Calculated properties

DFT (r2SCAN) run on V6RuCo (space group Pm-3, no. 200) finished: density of states within about 0.4 eV of the Fermi level = 0.836 states/eV per atom
DFT (r2SCAN) run on Zr8Zn7Cu (space group Cmmm, no. 65), middle pair (remark: doubtful) finished: interaction energy of the pair (negative for attraction) = 0.060 eV
hybrid DFT (HSE06) run on KClF6 (space group R-3, no. 148) finished: volume = 15 Å³/atom
DFT (r2SCAN) run on SrCuGaN (space group P4/nmm, no. 129), (100) surface, 11.2 Å film finished: work function = 2.7 eV
mBEEF run on Hf2MnIr (space group Fm-3m, no. 225), substitutional Ni on the Ir site, 1 in 8 finished: density of states within about 0.4 eV of the Fermi level = 0.257 states/eV per atom, spin polarisation near the Fermi level = 5.77 %
MACE-MPA-0 (machine-learned potential) run on KNa2PO3S (space group Cm), neutral P vacancy, 32-atom cell, from the pure elements finished: formation energy = 4.8 eV
DFT-PBEsol run on In5Se8 (space group I-4m2) (remark: doubtful: the cells may differ in a second way, such as a distortion that only some of them made, so their differences needn't come from the stated change) finished: density of states within about 0.4 eV of the Fermi level = 0.569 states/eV per atom
DFT-PBEsol run on Au7Ag3Sn2 (space group P2/m), Bi substituting for Sn, 1 in 4 finished: substitution energy = 0.5 eV
rVV10 run on TaMoS3Te (space group Pm, no. 6), substitutional Cl on the S site (site 1 of 6), 1 in 12 finished: substitution energy = 0.5 eV
DD-r2SCANH run on InAl2N3 (space group Imm2, no. 44) finished: calculated widest gap near the Fermi level = 3.534 eV, calculated gap between filled and empty levels = 3.534 eV
BEEF-vdW run on ScCr2AlS6 (space group R3, no. 146), substitutional Cd on the Al site, 1 in 4 finished: net spin moment of the cell = 23 μB, largest spin moment on one atom = 2.884 μB
optB88-vdW run on V8W5 (space group R-3m), neutral V vacancy (14-fold site), 52-atom cell finished: density of states within about 0.4 eV of the Fermi level = 0.961 states/eV per atom
r2SCAN+D3(BJ) run on o-SiP2 (space group Pnma, no. 62), free-standing 2D crystal, 2 layers finished: calculated band gap = 1.6 eV [experiment: bulk SiP2 (Pnma): optical gap = 2.06 eV (5.5 K, A-exciton photoluminescence)]
DFT (r2SCAN) run on Ti7Bi (space group I4/mmm, no. 139), neutral Ti vacancy defect (next to 4 Bi and 8 Ti), 32-atom cell, Bi-rich finished: formation energy = 0.3 eV
r2SCAN+D3(BJ) run on HfTeHI (space group R3m, no. 160) finished: volume = 23 Å³/atom
mBEEF run on antifluorite Mg2C, substitutional Cl on the C site, 1 in 16 (remark: doubtful) finished: substitution energy = 2.2 eV
DFT-PBEsol run on CaZnSiGeN4 (space group I-4) finished: elastic constant C44 = 110.1 GPa, highest zone-centre vibration of the computed cell = 818.2 cm⁻¹, energy of mixing from CaZnSi2N4 and CaZnGe2N4 in the I-4 structure = 13.66 meV/atom, Poisson's ratio (Hill average) = 0.320, longitudinal speed of sound in a polycrystal = 7.160 km/s, transverse speed of sound in a polycrystal = 3.687 km/s
DFT-PBEsol run on Ti3CrPt12 (space group P4/mmm, no. 123), substitutional Hf on the Ti site (site 2 of 2), 1 in 6 finished: lattice constant a = 3.904 Å, lattice constant c = 15.61 Å, mean distance from the doped site to its 12 nearest neighbours = 2.782 Å, change in volume per atom = 0.908 %
mBEEF run on In3Al5N7P (space group P3m1, no. 156), neutral In on the Al site (site 5 of 5), 48-atom cell finished: density of states within about 0.4 eV of the Fermi level = 0.121 states/eV per atom
r2SCAN+rVV10 run on IrCo6Ni5 (space group Cmmm, no. 65), substitutional Ru on the Co site (next to 4 Co, 2 Ir and 6 Ni), 1 in 18 (remark: doubtful: it includes the strain energy of another functional's geometry) finished: substitution energy = 0.5 eV
EV93 run on SnSe (space group P21/m, no. 11), free-standing 2D crystal, 4 layers (remark: doubtful: the cells may differ in a second way, such as a distortion that only some of them made, so their differences needn't come from the stated change) finished: hole mass (harmonic mean over directions) = 0.166 m_e
WC run on WC-type HfS (space group P-6m2), (11-20) surface, 8.4 Å film finished: work function = 3.7 eV
PBEsol+D3(BJ) run on In3Se4 (space group P-43m, no. 215), substitutional Al on the In site, 16.7% Al finished: density of states within about 0.4 eV of the Fermi level = 0.256 states/eV per atom
DFT (r2SCAN) run on Sr2CdTeO6 (space group C2/m, no. 12), (010) surface, 5.7 Å film finished: electron affinity = 4.3 eV
DFT (r2SCAN) run on Ti6PdSn (space group Pm-3, no. 200), neutral Ti on the Sn site, 32-atom cell finished: mean outward shift of the defect site's first shell of neighbours = -0.047 Å, largest shift of a host atom = 0.055 Å
DFT-PBEsol run on SrYCuSe3 (space group P21/m, no. 11), (001) surface, 8.7 Å film finished: electron affinity = 3.5 eV
HSE12 run on Mn2CuAs2O8 (space group P-1, no. 2), (001) surface, 18.5 Å film finished: ionization potential = 7.4 eV
HSE03 run on NbP2 (space group C2/m, no. 12), (110) surface, 9.0 Å film finished: calculated band gap = 0.0 eV
HSE12 run on TaNb2Si2 (space group P4/mbm, no. 127), (100) surface, 13.4 Å film finished: density of states within about 0.2 eV of the Fermi level = 0.310 states/eV per atom
DFT-PBEsol run on D03 Fe3Ga (space group Fm-3m), Zr substituting for Fe (next to 8 Fe), 1 in 24 finished: density of states within about 0.4 eV of the Fermi level = 1.031 states/eV per atom, spin polarisation near the Fermi level = -21.53 %, net spin moment of the cell = 41.52 μB, largest spin moment on one atom = 2.457 μB
HISS+SOC run on RuRhZnSn (space group F-43m, no. 216), (110) surface, 8.7 Å film finished: calculated band gap = 0.0 eV
DFT (r2SCAN) run on chalcopyrite-type BeSiP2, substitutional S on the P site, 1 in 32 finished: calculated widest gap near the Fermi level = 1.351 eV, calculated gap between filled and empty levels = 0.000 eV